ordered In0.5Ga0.5Se, 2D form, uniaxial ε = +2% along the shortest lattice translation | PBEsol (remark: without LO-TO splitting) | highest-frequency Γ mode without LO–TO splitting: 264 1/cm
AlNiY2O6 (R-3) | SevenNet-0 (machine-learned potential) (remark: without LO-TO splitting) | highest-frequency Γ mode without LO–TO splitting: 592 1/cm
Li2AuGa (F-43m) | SevenNet-l3i5 (machine-learned potential) (remark: without LO-TO splitting) | highest-frequency Γ mode without LO–TO splitting: 363 1/cm
wurtzite AlAs (P6_3mc), cell parameters taken from GaAs | PET-MAD-S 1.6 (machine-learned potential) (remark: without LO-TO splitting) | highest-frequency Γ mode without LO–TO splitting: 369 1/cm [expt.: unstrained AlAs (zinc blende, F-43m): highest zone-centre phonon = 363 cm⁻¹ (Raman)]
Mo3Ta3N4 (P4mm), -0.5% strain applied along the [110] axis | PBE (remark: without LO-TO splitting) | highest-frequency Γ mode without LO–TO splitting: 586 1/cm
6H-SiC (P6_3mc), initial structure: P63mc, variant 2 | PBEsol (remark: without LO-TO splitting) | highest-frequency Γ mode without LO–TO splitting: 936 1/cm [expt.: SiC (3-layer polytype, F-43m): highest zone-centre phonon = 795 cm⁻¹ (Raman)]
hexagonal GaN | vdW-DF-cx (remark: without LO-TO splitting) | highest-frequency Γ mode without LO–TO splitting: 660 1/cm [expt.: highest zone-centre phonon = 692 cm⁻¹ (300 K, inelastic x-ray scattering)]
WSSe, sheet, -1.6% biaxial strain in its plane | CHGNet 0.3.0 (machine-learned potential) (remark: without LO-TO splitting) | highest-frequency Γ mode without LO–TO splitting: 393 1/cm
hexagonal close-packed Ti, +1.5% strain applied along the [0001] axis | PET-OMAD-S (machine-learned potential) (remark: without LO-TO splitting) | highest-frequency Γ mode without LO–TO splitting: 206 1/cm
AlGa2In3P6 (C2), cell parameters taken from In3Ga2AlAs6 | PBEsol (remark: without LO-TO splitting) | highest-frequency Γ mode without LO–TO splitting: 345 1/cm
WHfCN (P3m1) | PET-OMAD-S (machine-learned potential) (remark: without LO-TO splitting) | highest-frequency Γ mode without LO–TO splitting: 724 1/cm
CoMgTe2 (P-4m2) | revPBE (remark: not the ground state; doubtful; without LO-TO splitting) | highest-frequency Γ mode without LO–TO splitting: 262 1/cm